DFT results

We ran PBE0 on orthorhombic AsMg3P [Pmm2, #25] and found that its calculated energy band gap is 2.58 eV.
When Sr2AgO4 [I4/mmm] is calculated with PBE, the calculated energy band gap is 0.00 eV.
We ran HSE06 on the (111) surface of Sr2FeH6 [Fm-3m] (4.3 Å film) (remark: doubtful) and found that its calculated energy band gap is 2.57 eV.
When orthorhombic AgIn4Ni6Pd [Pmm2, #25] is calculated with PBE, the calculated energy band gap is 0.00 eV.
In experiments on bulk InS (Pnnm), the band gap is 1.9 eV (single crystal, 300 K, optical measurements). We ran PBE0@PBE on a sheet of InS [P-6m2] (2 layers) and found that its calculated energy band gap is 2.79 eV.
When bulk NaNbO3 (Pbcm) is measured, the band gap is 3.28 eV (approximate). We ran PBE0@PBE on the (11-20) rhombohedral NaNbO3 surface [R3c, #161] (5.5 Å film) and found that its calculated energy band gap is 5.88 eV.
We ran PBEsol on Co3PdSi4 [R3] and found that its calculated energy band gap is 0.00 eV.
When an ultrathin sheet of ordered Cd0.5Hg0.5Br2 is calculated with HSE06@PBE, the calculated energy band gap is 3.26 eV.
We ran LDA on monoclinic ordered Sn0.75Ge0.25Se [Cm, #8] and found that its calculated energy band gap is 0.00 eV.
Experimentally, GeO2 (amorphous) has an optical gap of 5.6 eV (absorption edge, fused glass). When α-PbO2-type GeO2 is calculated with PBE0@PBE, the calculated energy band gap is 3.86 eV.
Measurements on Te (P3121) find a band gap of 0.33 eV (0 K). We ran HSE06+D3(BJ) on t-Te and found that its calculated energy band gap is 0.61 eV.
When the (100) orthorhombic As2Na2Pd surface [Cmcm, #63] (6.0 Å film) is calculated with PBEsol, the calculated energy band gap is 0.21 eV.
We ran PBE+D3(BJ) on a (110)-oriented film of SeZn (about 12 Å thick) and found that its calculated energy band gap is 1.79 eV.
When the (11-20) hexagonal N2NbTi surface [P-6m2, #187] (4.4 Å film) is calculated with r²SCAN, the calculated energy band gap is 0.00 eV.
When the (11-20) trigonal AlAsGaN surface [P3m1, #156] (7.2 Å film) is calculated with PBEsol, the calculated energy band gap is 0.46 eV.
We ran HSEsol on a sheet of Th2SeS5 [Pm] (1 layer) and found that its calculated energy band gap is 2.70 eV.
When the (100) surface of GeSiO4 [Pmn21] (8.4 Å film) is calculated with HSE06@PBE, the calculated energy band gap is 2.91 eV.
When the (010) orthorhombic TiW2 surface [Cmmm, #65] (13.5 Å film) is calculated with rev-vdW-DF2, the calculated energy band gap is 0.00 eV.
We ran HSE06@PBE on orthorhombic ordered Li0.5Na1.5O [Ibam, #72] and found that its calculated energy band gap is 2.10 eV.
When the (010) monoclinic GeHfNiSi surface [P21/m, #11] (7.3 Å film) is calculated with r²SCAN, the calculated energy band gap is 0.00 eV.
Measurements on GeSe (Pnma) find a band gap of 1.26 eV (nanostructure, 4 layers, diffuse reflectance). When a sheet of alpha-GeSe [Pnma] (2 layers) is calculated with HSE06, the calculated energy band gap is 1.48 eV.
We ran r²SCAN+rVV10 on an ultrathin sheet of tetragonal MgO2Pb [P4mm, #99] (1 layer) and found that its calculated energy band gap is 3.00 eV.
When monoclinic O7Sc2SiTi [Cm, #8] is calculated with PW91, the calculated energy band gap is 4.12 eV.
When Si0.5Ge0.5 (alloy, amorphous) is measured, the optical gap is 1.45 eV (film, hydrogenated a-Si,Ge:H, about 50 at.% Ge, glow discharge, Tauc plot). When the (001) orthorhombic ordered Si0.5Ge0.5 surface [Pnma, #62] (10.3 Å film, hydrogen-capped) is calculated with HSEsol, the calculated energy band gap is 1.27 eV.
When the (11-20) rhombohedral BiSeTeTl surface [R3m, #160] (6.6 Å film) is calculated with HSE06@PBE, the calculated energy band gap is 0.64 eV.
As measured, Hf3N4 (cubic Th3P4 type, I-43d) has a band gap of 1.8 eV (nearly direct; spectroscopy combined with theory, soft X-ray spectroscopy). When cubic Hf3N4 [Fd-3m, #227] is calculated with r²SCAN, the calculated energy band gap is 1.01 eV.
When a (001)-oriented film of HfO2 (about 8 Å thick, with W for the outermost Hf) is calculated with HSE06@PBE, the calculated energy band gap is 1.49 eV.
When the (100) orthorhombic Ge2HfPt surface [Pmn21, #31] (7.6 Å film) is calculated with PW91, the calculated energy band gap is 0.00 eV.
When the (010) monoclinic As2Ga4InP3 surface [Cm, #8] (5.9 Å film) is calculated with HSE06@PBE, the calculated energy band gap is 0.96 eV.
Experiment gives bulk Ni (Fm-3m) a band gap of 0 eV (a metal, no gap). When the (001) Ni surface (21.1 Å film) is calculated with LDA, the calculated energy band gap is 0.00 eV.
When the (110) surface of NaC [I41/acd] (12.0 Å film) is calculated with HSE06@PBE, the calculated energy band gap is 4.43 eV.
We ran PBE on the (10-10) surface of CsRbCl2 [P-3m1] (8.0 Å film) and found that its calculated energy band gap is 4.53 eV.